γ-brass Co2Zn11, Ni incorporated on the Zn sublattice (site 1 of 3), 1 in 22 by DFT (PBEsol) → lattice constant a 8.753 Å, mean distance from the doped site to its 13 nearest neighbours 2.634 Å, change in volume per atom -1.171 %
Zr2CN in P4/mmm, no. 123 by DFT (PBE) → lattice constant a 3.288 Å, lattice constant c 13.99 Å
CdZnTe2 in P3m1, no. 156, Al incorporated on the Cd sublattice, 1 in 9 by DFT (PBEsol) → lattice constant a 4.438 Å, lattice constant c 7.265 Å, mean distance from the doped site to its 4 nearest neighbours 2.645 Å, change in volume per atom -0.089 %
Na2Be2O3 in P21/c by r2SCAN meta-GGA → lattice constant a 4.892 Å, lattice constant b 5.213 Å, lattice constant c 5.321 Å
GeSiO4 in Cmmm, no. 65, Sb incorporated on the Si sublattice, 1 in 4 by DFT (PBEsol) → lattice constant a 6.273 Å, lattice constant b 6.240 Å, lattice constant c 2.868 Å, mean distance from the doped site to its 6 nearest neighbours 2.038 Å, change in volume per atom 8.495 %
rock-salt ScN in Fm-3m, no. 225 by DFT (PBE) → lattice constant a 4.518 Å, density 4.247 g/cm³, mean distance to the nearest neighbour 2.259 Å, mean distance from Sc to its 6 nearest neighbours 2.259 Å [expt.: a = 4.509 Å (diffraction), density = 4.21 g/cm³ (cubic, theoretical (fully dense) density)]
Ge3Si3N8 in P-6, B substituting for Si, 1 in 6 by DFT (PBE) → lattice constant a 7.856 Å, lattice constant c 2.998 Å, mean distance from the doped site to its 4 nearest neighbours 1.623 Å, change in volume per atom -2.373 %
PdPtSTe in R3m, no. 160, P incorporated on the S sublattice, 1 in 7 by r²SCAN+D3(BJ) → lattice constant a 3.802 Å, lattice constant c 19.06 Å, mean distance from the doped site to its 3 nearest neighbours 2.320 Å, change in volume per atom 0.525 %
HfZrSe2Te2 in P-3m1, no. 164, Nb incorporated on the Hf sublattice, 1 in 4 by r²SCAN+D3(BJ) → lattice constant a 3.823 Å, lattice constant c 12.98 Å, mean distance from the doped site to its 6 nearest neighbours 2.822 Å, change in volume per atom -1.959 %
MgY2Ge2 in P4/mbm, no. 127 by DFT (PBEsol) → lattice constant a 7.201 Å, lattice constant c 4.189 Å, density 5.311 g/cm³, mean distance to the nearest neighbour 2.742 Å, mean distance from Ge to its nearest neighbour 2.511 Å
2H-MoS2 in P6_3/mmc, no. 194, Nb incorporated on the Mo sublattice, under +1.5% of biaxial strain in the (0001) plane, 1 in 8 by PBE+D3(BJ) → lattice constant a 3.195 Å, lattice constant c 11.89 Å, mean distance from the doped site to its 6 nearest neighbours 2.434 Å, change in volume per atom -0.956 %
La3Si2N3O4 in Immm, no. 71, F incorporated on the O sublattice (next to 5 La and 1 Si), 12.5% F by DFT (PBE) → lattice constant a 3.587 Å, lattice constant b 3.808 Å, lattice constant c 21.62 Å, mean distance from the doped site to its 6 nearest neighbours 2.679 Å, change in volume per atom 2.082 %
Ti6CN5 in P-1 by r2SCAN meta-GGA → lattice constant a 2.999 Å, lattice constant b 5.206 Å, lattice constant c 7.952 Å
InPbTe2 in R-3m by DFT (PBE) → lattice constant a 4.507 Å, lattice constant c 22.66 Å
TmZn in Pm-3m, no. 221 by DFT-LDA → lattice constant a 3.443 Å, density 9.531 g/cm³, mean distance to the nearest neighbour 2.982 Å, shortest distance between two atoms 2.982 Å [expt.: a = 3.515 Å (CsCl type, X-ray powder diffraction)]
BiSb3Se2Te4 in Cm, no. 8 by PBE+D3(BJ) → lattice constant a 19.77 Å, lattice constant b 4.214 Å, lattice constant c 7.308 Å, density 6.830 g/cm³, mean distance to the nearest neighbour 2.989 Å, β of the conventional cell 97.03 °